Simulation summary

| Formula | Symmetry | observed | Theory | Remark | Result |
|---|---|---|---|---|---|
| KLaSr₂Te₄ | P2₁/m, no. 11 | - | HSE06 | - | computed VBM–CBM gap 1.30 eV |
| BBe₂LiMg₂ | R3̄m, no. 166 | - | r2SCAN | - | magnetization M 0.00 μB/atom |
| CuIrS4 | P21/c | - | r2SCAN | - | ρ 6.75 g/cm³; atomization energy per atom 4.14 eV/atom; total DOS at the Fermi energy 0.199 per eV per atom |
| Ba2CoMnO6 | P63mc | - | r²SCAN+U | - | maximum atomic magnetic moment μ_max 2.54 Bohr magnetons; μ_0M_s 0.00 T |
| Na₃TaO₄ (sodium orthotantalate) | P2/c, no. 13 | - | r2SCAN | - | B0 79 GPa |
| F₆Fe₂Mg | Cmmm, no. 65 | - | r²SCAN+U | - | maximum atomic magnetic moment μ_max 3.48 Bohr magnetons; μ_0M_s 0.44 T; energy change from FM to the most stable non-FM ordering -8.3 meV per magnetic atom |
| Hf9Re3PtSi | P63/mmc | - | LDA | - | computed VBM–CBM gap 0.00 eV |
| B₆Ba₂CaO₁₂ | R3̄m, no. 166 | B6Ba2CaO12 (R-3): optical gap = 6.97 eV (single crystal, UV transmission cutoff) | G0W0 with the Bethe-Salpeter equation (from r²SCAN) | estimated for the indirect exciton, with the direct one at 7.21 eV | computed optical energy gap from BSE on top of G0W0 7.09 eV |